Q: What does vdW-DF3-opt1 give for CdMgTe<sub>2</sub>(110) surface (Pmn2<sub>1</sub>) (11.9 Å film)?
A: The valence band maximum below the vacuum level is 5.7 eV.

Q: What does HISS give for the (001) surface of CsBeF3 (P212121) (19.4 Å film)?
A: The valence band maximum below the vacuum level is 9.6 eV.

Task: estimate the DFT-PBEsol result for the (11-20) surface of SrIrCoO6 (P312) (5.1 Å film).
Answer: valence band maximum below the vacuum level 5.8 eV

Q: What does HSE03 give for a free-standing 2D crystal of zirconium(IV) selenide (P-6m2) (5 layers)?
A: The valence band maximum below the vacuum level is 5.9 eV.
In the lab, ZrSe2 (P-3m1) shows an ionisation energy of 6.12 eV (single crystal, (001) face, photoemission).